DFT results

Task: estimate the vdW-DF-cx result for CsCl-type TiRu.
Answer: lattice parameter a 3.050 Å
Experiment gives it a = 3.06 Å (CsCl type).

Task: estimate the HSE result for gadolinium gallium garnet (GGG).
Answer: lattice parameter a 12.380 Å
When it is measured, a = 12.386 Å (garnet, bulk).

Q: What does PBE0 give for Mn5Si3-type Zr5Si3?
A: The lattice parameter a is 7.968 Å and the c-axis lattice parameter is 5.548 Å.
In the lab, it shows a = 7.886, c = 5.558 Å (Mn5Si3 type).

Task: estimate the GGA-PBE result for La3Si2 in No. 127.
Answer: lattice parameter a 7.932 Å and c-axis lattice parameter 4.443 Å
As measured, it has a = 7.87, c = 4.5 Å.

Q: What does revPBE+D3 give for alpha-lanthanum carbide?
A: The lattice parameter a is 3.907 Å and the c-axis lattice parameter is 6.535 Å.
Experimentally, it has a = 3.94, c = 6.572 Å (body-centred tetragonal).

Q: What does r²SCAN give for BaCoF4 in No. 36?
A: The lattice parameter a is 4.202 Å, the b lattice parameter is 14.491 Å and the c-axis lattice parameter is 5.845 Å.
When BaCoF4 (Cmc21) is measured, a = 4.21 Å (on the paper's own axes).

Task: estimate the PBE+D3 result for YNiC2 in No. 38.
Answer: lattice parameter a 3.556 Å, b lattice parameter 4.492 Å and c-axis lattice parameter 5.967 Å
Experiment gives YNiC2 (Amm2) a = 3.573, b = 4.508, c = 6.035 Å (orthorhombic CeNiC2-type, Amm2 setting, powder XRD, on the paper's own axes).

Task: estimate the r²SCAN result for beta-NaFeO2-type zinc germanium dinitride.
Answer: lattice parameter a 5.455 Å, b lattice parameter 6.434 Å and c-axis lattice parameter 5.195 Å
When it is measured, a = 6.44, b = 5.467, c = 5.191 Å (ordered orthorhombic, wurtzite-derived, Pna21 setting, x-ray diffraction, on the paper's own axes).

Q: What does r²SCAN+rVV10 give for tantalum(V) chloride (TaCl5) in No. 12?
A: The lattice parameter a is 18.263 Å, the b lattice parameter is 17.723 Å, the c-axis lattice parameter is 5.802 Å and the lattice angle β is 90.51 deg.

Q: What does vdW-DF3-opt2 give for InPS4 in No. 82?
A: The lattice parameter a is 5.622 Å and the c-axis lattice parameter is 9.089 Å.
When InPS4 (I-4) is measured, a = 5.623, c = 9.058 Å (diffraction).

Task: estimate the HSEsol result for AlB2-type chromium diboride.
Answer: lattice parameter a 2.969 Å and c-axis lattice parameter 3.046 Å
Measurements on it find a = 2.97, c = 3.074 Å (AlB2 type).

Q: What does GGA-PBEsol give for MgB4 in Pnma?
A: The lattice parameter a is 5.436 Å, the b lattice parameter is 4.380 Å and the c-axis lattice parameter is 7.418 Å.
Experimentally, MgB4 (Pnma) has a = 5.464, b = 4.428, c = 7.472 Å (diffraction, on the paper's own axes).